Computed values

According to rev-vdW-DF2, LaCoGe3 [I4mm] has a mean atomic volume of 18.6 Å³/atom. When it is measured, the volume is 18.67 Å³/atom (diffraction).

At the optB86b-vdW level, jalpaite (Ag3CuS2) shows a mean atomic volume of 17.7 Å³/atom. In experiments on it, the volume is 18.41 Å³/atom (diffraction).

At the r2SCAN0 level, OsGe2 [C2/m] shows a mean atomic volume of 15.3 Å³/atom.

According to r2SCANh, rock-salt LiF has a mean atomic volume of 7.9 Å³/atom. As measured, it has a volume of 8.17 Å³/atom (diffraction).

According to r2SCAN-L, monoclinic KCu4AsS4 [No. 4] has a mean atomic volume of 19.6 Å³/atom. Measurements on it find a volume of 19.65 Å³/atom (293 K, diffraction).

According to vdW-DF3-opt2, full-Heusler Ni2NbSn has a mean atomic volume of 14.6 Å³/atom. As measured, Ni2NbSn (Fm-3m) has a volume of 14.74 Å³/atom (diffraction).

According to HSE06+D3, monoclinic InCl3 [No. 12] has a mean atomic volume of 26.0 Å³/atom.

According to LAK, L21 Rh2MnGe has a mean atomic volume of 14.4 Å³/atom.

At the r2SCANh level, SbO2 [Pna21] shows a mean atomic volume of 12.9 Å³/atom. When SbO2 (Pna21) is measured, the volume is 12.83 Å³/atom (diffraction).

At the DFT (PBEsol) level, Heusler Cu2MnIn shows a mean atomic volume of 14.1 Å³/atom. Experiment gives it a volume of 14.80 Å³/atom (diffraction).

At the PBE0 level, orthorhombic ZnSeO3 [No. 61] shows a mean atomic volume of 13.9 Å³/atom. Measurements on it find a volume of 13.40 Å³/atom (diffraction).

At the revTPSS level, C40 TaSi2 [P6422] shows a mean atomic volume of 14.2 Å³/atom. As measured, it has a volume of 14.47 Å³/atom (diffraction).